Computed values

Crystal & Symmetry & Case & measured & Method & Remark & Highest optical phonon frequency at Γ [1/cm] \\
\hline
TaNbN & P31m & - & - & PBEsol & without LO-TO splitting & 617 \\
AlHCl & I4/mmm & lattice parameters set to InHCl values & - & r2SCAN & without LO-TO splitting & 4403 \\
ZrS2 & P63mc & - & ZrS2 (P-3m1): highest zone-centre phonon = 335 cm⁻¹ (Raman at room temperature) & rev-vdW-DF2 & without LO-TO splitting & 340 \\
MgLi2SiSe4 & Pmn21 & - & - & PBEsol & without LO-TO splitting & 438 \\
ZnSc2GeN4 & Pm & - & - & r2SCAN & without LO-TO splitting & 720 \\
PbZn3Se2STe & Cm & - & - & r2SCAN & without LO-TO splitting & 274 \\
Zr3WIn2C2 & P3m1 & - & - & PBEsol & without LO-TO splitting & 621 \\
VCu3 & Pm-3m & - & - & SevenNet-l3i5 (machine-learned potential) & without LO-TO splitting & 235 \\
Sc2BAlN4 & P3m1 & - & - & r2SCAN & without LO-TO splitting & 1135 \\
Ba6SeSTe4 & C2/m & - & - & r2SCAN & without LO-TO splitting & 171 \\
BaCa2Y & P4/mmm & - & - & HSE03 & without LO-TO splitting & 154 \\
InGaPSb & R3m & +1.2% uniaxial strain parallel to [0001] & - & PBEsol & without LO-TO splitting & 314 \\
K2CdBr2Cl2 & C2/m & -1.5% biaxial strain parallel to (001) & - & PET-OMAD-S (machine-learned potential) & without LO-TO splitting & 223 \\
Cd4SnSiO8 & F-43m & - & - & r2SCAN & without LO-TO splitting & 767 \\
AgScZr2 & P4mm & - & - & MACE-MPA-0 (machine-learned potential) & without LO-TO splitting & 164 \\
Sc3CoIn2 & P4/mmm & +2.4% biaxial strain in (110), no Poisson relaxation & - & r2SCAN & without LO-TO splitting & 252 \\